DFT results

At the LAK level, HgMoO4 (C2/c, no. 15) shows a calculated band-gap energy of 2.67 eV.
At the GAM level, NiPd2O4 (Cmmm, no. 65) shows a calculated band-gap energy of 0.00 eV.
According to PBEsol, beta-PbO2 (P42/mnm) (+1% biaxial strain in the (110) plane) has a lowest zone-centre optic mode frequency (negative when imaginary) of 32.07 cm^-1.
According to AM05, Ag2BiAsO6 (C2, no. 5) has a calculated band-gap energy of 0.00 eV.
According to PBEsol, HfMo2N (P4/nmm, no. 129) has a lowest zone-centre optic mode frequency (negative when imaginary) of 86.00 cm^-1.
According to PBEsol, AuCuAl (P3m1, no. 156) (lattice fixed to that of AuCuZn) has a resistivity–mean free path product in the basal plane of 10.15 10⁻¹⁶ Ω m² and a ρ × λ parallel to the c axis of 13.88 10⁻¹⁶ Ω m².
According to r2SCAN, Ir6Zn3Zr2Al (Immm, no. 71) has a ΔE_f of -0.72 eV per atom.
According to PBEsol, Ba2MoZnN (P4/mmm, no. 123) (remark: doubtful: the result may have an error that comes from the set-up or the analysis) has a largest atomic spin magnetic moment of 0.829 μB.
According to LAK, RbTe (Pbam, no. 55) (remark: doubtful: it includes the strain energy of another functional's geometry) has a ΔE_f of -1.00 eV per atom.
At the MN15-L level, KLiSnS2 (C2/m, no. 12) (P = 3 GPa) shows a calculated direct band gap of 2.227 eV.
According to PET-OMat-S (machine-learned potential), CaNiAsN (P4/nmm, no. 129) has a lowest zone-centre optic mode frequency (negative when imaginary) of 119.2 cm^-1.
At the r2SCAN0+SOC level, pyrochlore In2Si2O7 shows a V/N of 9.3 A^3/atom. Measurements on In2Si2O7 (C2/m) find a volume of 11.89 Å³/atom (300 K, diffraction).
According to MACE-MPA-0 (machine-learned potential), Nb3Au2 (I4/mmm) (+2.4% biaxial strain in the (001) plane, other dimensions held) has a lowest zone-centre optic mode frequency (negative when imaginary) of 77.12 cm^-1.
According to r2SCAN, Ta3V2 (I4/mmm) has a lowest zone-centre optic mode frequency (negative when imaginary) of 67.99 cm^-1.
At the PBEsol level, La3Sn (I4/mmm) shows a lattice constant a of 4.878 angstrom, a unit-cell edge length c of 10.15 angstrom, a density ρ of 7.362 g/cm3 and a nearest-neighbor distance averaged over all atoms of 3.450 angstrom.
According to PBEsol, Ge6SSe4Te (P3m1) has a V/N of 22.2 A^3/atom.